r2SCAN+D3(BJ) predicts that In3GaSe3S [Cm] (+2% biaxial strain in the (100) plane) has a mean atomic volume of 28.2 Å3/atom.

AM05 gives HfTa4Fe [C2/m] a magnetization M of 0.03 μ_B/atom.

optB88-vdW predicts that Au3CoIn2 [P3m1] has a magnetization M of 0.22 μ_B/atom.

DFT (LDA) predicts that chromium disulfide (CrS2) [R3m] has a mean atomic volume of 15.1 Å3/atom.

rev-vdW-DF2 predicts that Ti4SnS10 [C2/m] has a mean atomic volume of 19.9 Å3/atom.

PET-MAD-S 1.6 (machine-learned potential) gives Ag2MgZrSeS3 [Pm] a lowest zone-center optical phonon frequency (negative if imaginary) of 17.15 1/cm.

DFT-PBEsol gives CdNi2 [Pnma] a computed band gap of 0.00 eV.

BEEF-vdW gives Ag2In4BiSbSe4 [C222] a mean atomic volume of 33.0 Å3/atom.

DFT (r2SCAN) gives Ni4AgCu [Amm2] a near-Fermi-level density of states (DOS, window half-width ≈ 0.2 eV) of 1.068 states/eV per atom, a spin polarisation near the Fermi level of -70.91 %, a Hill shear modulus of 53.75 GPa, a VRH Young's modulus of 145.8 GPa, a maximum local spin moment of 0.677 Bohr magnetons and a ν_H of 0.357.

DFT (LDA) gives Hf4MnFe3 [P4/mmm] (at 2 GPa) a magnetization M of 0.00 μ_B/atom.

HSE06+D3 gives carbon diselenide (CSe2) [P42/mnm] an electron effective mass m* of 1.22 m₀.

AM05 gives Ti2NbVO8 [P2/m] (biaxial ε_∥ = +1.5%, (001) plane) a near-Fermi-level density of states (DOS, window half-width ≈ 0.4 eV) of 0.320 states/eV per atom, a spin polarisation near the Fermi level of 84.56 % and a maximum local spin moment of 1.610 Bohr magnetons.

MACE-MPA-0 (machine-learned potential) predicts that Nb5Ni [Cmmm] (+2% uniaxial strain along [001]) has a strain energy of 3.043 meV/atom and a uniaxial normal stress (compression negative) of 2.814 GPa.

TPSS predicts that Hf2FeN [R-3m] has a magnetization M of 0.30 μ_B/atom.

SOGGA11 gives AgTlRuF6 [F-43m] a spin polarisation near the Fermi level of -100 % and a maximum local spin moment of 1.483 Bohr magnetons.

DFT (r2SCAN) predicts that Al5Sb3Se3 [Pmm2] (+2.4% uniaxial deformation along [010], cell otherwise fixed) has a computed band gap of 1.16 eV.

DFT-PBEsol gives Sc4GeAsTe2 [P2/m] a lowest zone-center optical phonon frequency (negative if imaginary) of 80.02 1/cm.

DFT-PBEsol gives Mn3P [I-4] (+1.6% axial strain in the [001] direction) a mean atomic volume of 10.6 Å3/atom. When unstrained Mn3P (I-4) is measured, the volume is 12.13 Å³/atom (diffraction).

SevenNet-l3i5 (machine-learned potential) predicts that FeCoPd2 [Pmmm] has an enthalpy of formation of -0.03 eV atom⁻¹.

revM06 predicts that KNaBeGeI6 [R3] has a computed smallest valence-to-conduction band gap at the same k-point of 5.443 eV.

hybrid DFT (HSE06) gives Pt10FeNi [P2/m] (remark: not the ground state; doubtful) an enthalpy of formation of -0.20 eV atom⁻¹.

DFT (r2SCAN) predicts that stannite Cu2HgGeS4 [I-42m] (biaxial ε_∥ = +1%, (100) plane) has a strain energy of 0.982 meV/atom and a mean in-plane normal stress in the tension-positive convention of 0.787 GPa.

DFT-PBEsol gives Mg2YIn3 [Cmmm] an enthalpy of formation of -0.35 eV atom⁻¹.

DFT-PBEsol predicts that K4NiP2 [R-3m] (remark: not the ground state) has a magnetization M of 0.28 μ_B/atom.